First-principles data

| Formula | Space group | Case | Theory | Remark | V/N [Å^3/atom] | observed |
|---|---|---|---|---|---|---|
| intermetallic Ca2AgCd | Fm-3m | - | hybrid DFT (HSE06) | - | 27.5 | - |
| ZnAl2Se4 | I-42m | +2% biaxial strain in the (110) plane | DFT (r2SCAN) | - | 24.8 | unstrained ZnAl2Se4 (I-4): volume = 23.58 Å³/atom (diffraction) |
| Cd2SeS | P-4m2 | superlattice, 2/2 stacking | DFT (r2SCAN) | - | 27.1 | - |
| SrScInSnO6 | R3 | - | DFT (PBEsol) | - | 13.2 | - |
| LuInC3N6 | R3c | - | r²SCAN+SOC | - | 14.7 | - |
| Na2Ag2Cl3Br | P4/mmm | - | DFT (r2SCAN) | - | 22.5 | - |
| LiCd2GaS4 | I-42m | -3% biaxial strain in the (001) plane | hybrid DFT (HSE06) | - | 22.3 | - |
| NaSnH | P21/m | - | hybrid DFT (HSE06) | - | 21.8 | - |
| BaLa2HfO6 (barium lanthanum hafnium oxide) | R3 | - | r²SCAN+D3(BJ) | - | 16.7 | - |
| HfTiMoCu | P4mm | - | DFT (r2SCAN) | - | 16.3 | - |
| Hf2S (hafnium sulfide) | P6_3/mmc | (0001) biaxial strain, ε = -1.5% | rSCAN | - | 18.9 | - |
| Mg3ZnS4 (magnesium zinc sulfide) | R-3m | - | WC | - | 17.4 | - |
| BeCdZn2Se4 (beryllium cadmium zinc selenide) | R3m | - | DFT (PBEsol) | - | 22.3 | - |
| InGa6P5As2 | R3m | uniaxial [11-20] strain of -0.75% | hybrid DFT (HSE06) | - | 21.7 | - |
| intermetallic Mo2Fe | P-3m1 | under 2.5 GPa pressure | DFT (r2SCAN) | - | 14.3 | - |
| SrLaI5 (strontium lanthanum iodide) | C2/c | - | AM05 | - | 38.5 | - |
| GaNbO4 (gallium niobium oxide) | F-43m | - | WC | - | 25.5 | GaNbO4 (C2): volume = 12.59 Å³/atom (diffraction) |
| Zr2AlN (zirconium aluminum nitride) | R3m | - | DFT (r2SCAN) | - | 16.4 | - |
| Ag2HgGeS2Te2 | C2 | uniaxial [010] strain of -1.5% | DFT (PBEsol) | - | 26.2 | - |
| InGaAlP2As | Cm | - | SevenNet-l3i5+D3(BJ) (machine-learned potential) | - | 22.6 | - |
| body-centered cubic V | - | - | MEAM (force field) | - | 13.9 | volume = 13.82 Å³/atom (diffraction) |
| HfSn2 | I4/mcm | - | DFT (r2SCAN) | - | 25.9 | - |
| delafossite ScCuO2 | R-3m | - | DFT (PBEsol) | - | 12.6 | volume = 12.75 Å³/atom (diffraction) |
| intermetallic PtAg | Pm-3m | - | DFT (PBEsol) | - | 15.8 | - |
| Ga3PBi2 | P3m1 | - | PET-OMAD-S (machine-learned potential) | - | 27.5 | - |
| Sr2ZrTiO6 | Pm | - | MACE-MPA-0 (machine-learned potential) | - | 17.9 | - |
| Ba2TlVO6 | I4/m | - | hybrid DFT (HSE06) | doubtful | 13.8 | - |
| GaAl4N3As2 | R3m | - | hybrid DFT (HSE06) | - | 15.2 | - |
| intermetallic MnAl | P4/mmm | under 15 GPa pressure | rVV10 | - | 11.8 | - |
| La6P4TeSe | C2/m | - | vdW-DF3-opt2 | - | 28.3 | - |
| intermetallic LaAg2Al2 | I4/mmm | (110) biaxial strain, ε = +1.5% | DFT-LDA | - | 20.6 | - |
| CoSnO2 (cobalt tin oxide) | P6_3/mmc | - | DFT (PBEsol) | - | 12.1 | - |